Calculated properties

| Crystal | Symmetry | Functional | Result | experimental value |
|---|---|---|---|---|
| BaGa₄Se₇ | Pc | r2SCAN | refractive index for polarisation parallel to the b-axis 2.490; refractive index with the optical electric field at polar angle 1° from the z-axis and azimuthal angle 180° from the x-axis 2.506; n (E ∥ a) 2.570 | refractive index = 2.5641 (at 1045 nm, greatest principal value) |
| ordered Hg₀.₂₅Zn₀.₇₅Te | Pmn2₁ | r2SCAN and r2SCAN+rVV10 | n (E ∥ a) 2.925; refractive index for polarisation parallel to the b-axis 2.902; n (E ∥ c) 2.944 | - |
| GaOF | P4₁2₁2 | r2SCAN | n_o 1.685; n (E ∥ c) 1.752 | - |
| AgCu₂PS₄ | I4̄2m | r2SCAN | n_o 2.832; n (E ∥ c) 2.831 | - |
| AgAlGeTe₄ | I4̄ | r2SCAN and r2SCAN+rVV10 | n_o 3.177; n (E ∥ c) 3.220 | - |
| Bi₂GeO₅ | Cm | r2SCAN | refractive index with the optical electric field at polar angle 14° from the z-axis and azimuthal angle 0° from the x-axis 1.948; refractive index with the optical electric field at polar angle 76° from the z-axis and azimuthal angle 180° from the x-axis 2.185; refractive index for polarisation parallel to the b-axis 2.235 | - |
| BaSe₃ | P4̄2₁m | r2SCAN | n_o 2.711; n (E ∥ c) 2.654 | - |
| Al₂GeSe | I4̄2d | r2SCAN | n_o 3.020; n (E ∥ c) 3.075 | - |
| Sr₄Bi₂O | I4mm | r2SCAN and r2SCAN+rVV10 | n_o 2.882; n (E ∥ c) 2.773 | - |
| GaZrSbO₆ | P4₂nm | r2SCAN | n_o 2.025; n (E ∥ c) 2.143 | - |
| Zn(NH3)CO3 | Pna21 | r2SCAN and r2SCAN+rVV10 | n (E ∥ a) 1.601; refractive index for polarisation parallel to the b-axis 1.582; n (E ∥ c) 1.513 | - |
| Ag₄ZrSe₄ | I4̄2m | r2SCAN and r2SCAN+rVV10 | n_o 2.650; n (E ∥ c) 2.606 | - |